{"formula": "PtAgSnSb", "sg": "Pmn21", "case": "at the lattice parameters of CoAgSnSb", "xc": "DFT (PBE)", "average nearest-neighbor distance ⟨d_NN⟩ [angstrom]": 2.742, "average distance from the Pt site to its 10 nearest neighbors [angstrom]": 2.893}
{"formula": "GeSi5", "sg": "P2/m", "case": "at 3 GPa", "xc": "DFT (PBEsol)", "V/N [Å3/atom]": 19.8}
{"formula": "NbMoN2", "sg": "P-6m2", "xc": "RPBE", "N(E) within ~0.2 eV of E_F [states/eV per atom]": 0.501, "average Fermi velocity [10⁵ m/s]": 3.620}
{"formula": "Ga3Al3NAs5", "sg": "Pmm2", "case": "biaxially strained by +1.6% in the (001) plane, cell otherwise fixed", "xc": "optB88-vdW", "harmonic average of the effective mass of holes over crystal directions [m0]": 0.119}
{"formula": "rock-salt indium mononitride", "case": "(001)-plane biaxial strain: +0.8%", "xc": "LDA+SOC", "remark": "doubtful", "N(E) within ~0.2 eV of E_F [states/eV per atom]": 0.014}
{"formula": "Hg6Se5Te", "sg": "P3m1", "case": "on the lattice of Cd6Se5Te", "xc": "DFT (PBE)", "calculated bandgap energy [eV]": 0.00}
{"formula": "NaBa3Ru2O9", "sg": "P63/mmc", "xc": "DFT (PBE)", "remark": "not the ground state", "V/N [Å3/atom]": 14.8, "measured": "volume 14.40 Å³/atom (293 K, diffraction)"}
{"formula": "In7GaTeSe7", "sg": "P3m1", "xc": "PET-MAD-S 1.6+D3(BJ) (machine-learned potential)", "shear modulus (VRH average) [GPa]": 15.67, "Hill Young's modulus E_H [GPa]": 39.76, "stiffness matrix element C11 [GPa]": 68.53, "stiffness matrix element C12 [GPa]": 22.94, "stiffness matrix element C13 [GPa]": 12.51, "stiffness matrix element C33 [GPa]": 38.69}
{"formula": "InGa3P2Sb2", "sg": "R3m", "xc": "SevenNet-0 (machine-learned potential)", "K_0 [GPa]": 47}
{"formula": "LuV3O9", "sg": "P21/m", "xc": "DFT (r2SCAN)", "calculated band gap on the k-point mesh, which may exceed the true gap (0 if below 0.1 eV) [eV]": 1.10}
{"formula": "SnGeO4", "sg": "Cmmm", "case": "(001)-plane biaxial strain: +3%", "xc": "PBE+D3(BJ)", "lowest zone-center optical phonon frequency (negative if imaginary) [cm^-1]": 123.7}
{"formula": "TaFe6Si6", "sg": "P6/mmm", "xc": "PET-OMat-S (machine-learned potential)", "remark": "not the ground state", "lowest zone-center optical phonon frequency (negative if imaginary) [cm^-1]": 115.8}
{"formula": "Al4PN3", "sg": "P-43m", "xc": "PBE+D3", "K_0 [GPa]": 150}
{"formula": "sodium magnesium trifluoride", "sg": "Cmcm", "case": "relaxed from Cmcm", "xc": "PBEsol+D3", "ΔE relative to Pnma [meV per atom]": 25.61}
{"formula": "Fe2Rh3B2C2", "sg": "P63/mmc", "xc": "DFT (PBE)", "max. atomic spin moment m_s [μ_B]": 0.370}
{"formula": "β-magnesium dihydride", "sg": "Pa-3", "xc": "PET-MAD-S 1.6 (machine-learned potential)", "energy relative to the rutile phase [meV per atom]": 26.01}
{"formula": "HfSSe", "sg": "P-3m1", "case": "P-3m1 atomic arrangement with 12% mixed pairs", "xc": "DFT-LDA", "remark": "doubtful: it includes the strain energy of another functional's geometry", "relative energy taking the P3m1 atomic ordering with 25% unlike-species pairs as zero [meV per atom]": -0.181}
{"formula": "PbSrZr2O6", "sg": "P4/mmm", "xc": "DFT (PBEsol)", "V/N [Å3/atom]": 14.1}
{"formula": "barium indium tantalate", "sg": "P4/mmm", "xc": "DFT (PBE)", "remark": "doubtful", "harmonic average of the effective mass of holes over crystal directions [m0]": 0.638}
{"formula": "Au2O3I", "sg": "R-3m", "xc": "WC", "remark": "doubtful", "N(E) within ~0.4 eV of E_F [states/eV per atom]": 0.734}
{"formula": "HfTiSi2", "sg": "Pmc21", "case": "+1.5% biaxial strain in the (001) plane", "xc": "DFT-LDA", "calculated bandgap energy [eV]": 0.00}
{"formula": "cobalt monoboride", "sg": "Pnma", "xc": "DFT (PBE)", "V/N [Å3/atom]": 7.7, "measured": "volume 7.86 Å³/atom (diffraction)"}
{"formula": "W5Mo3", "sg": "P2", "case": "at 16 GPa", "xc": "rSCAN", "N(E) within ~0.2 eV of E_F [states/eV per atom]": 0.454}
{"formula": "Li4SrCS", "sg": "P-6m2", "xc": "SevenNet-l3i5 (machine-learned potential)", "remark": "without LO-TO splitting", "highest phonon wavenumber at q = 0 (without LO–TO splitting) [cm^-1]": 532}
{"formula": "Mn3AgN", "sg": "P-4m2", "case": "(001)-plane biaxial strain: -0.5%", "xc": "DFT (PBE)", "magnetic moment per atom [μB/atom]": 0.00}
{"formula": "HfZrSi2O8", "sg": "I-4m2", "xc": "mBJ", "remark": "doubtful", "electron effective mass m* [m0]": 3.44}
{"formula": "ReCrO4", "sg": "Immm", "case": "uniaxial [001] strain of +1.5%", "xc": "MACE-MPA-0 (machine-learned potential)", "strain energy per atom [meV per atom]": 2.122, "stress along the uniaxial loading direction (positive for tension) [GPa]": 4.110}
{"formula": "Li3Fe4NbO8", "sg": "C2/m", "xc": "PBE+U", "ΔE_f [eV/atom]": -2.07}
{"formula": "GaAlP2", "sg": "P3m1", "case": "uniaxial [0001] strain of +1.5%", "xc": "DFT-LDA", "mean transverse strain ε_trans [%]": -0.278}
{"formula": "InGaSTe", "sg": "Pm", "case": "+2.4% biaxial strain in the (001) plane", "xc": "DFT (r2SCAN)", "harmonic average of the effective mass of holes over crystal directions [m0]": 1.081}
{"formula": "Pb2GeSi5", "sg": "Cm", "xc": "MACE-MPA-0 (machine-learned potential)", "K_0 [GPa]": 50}
{"formula": "Cu2AuIn2", "sg": "P3m1", "xc": "DFT (PBEsol)", "N(E) within ~0.2 eV of E_F [states/eV per atom]": 0.257}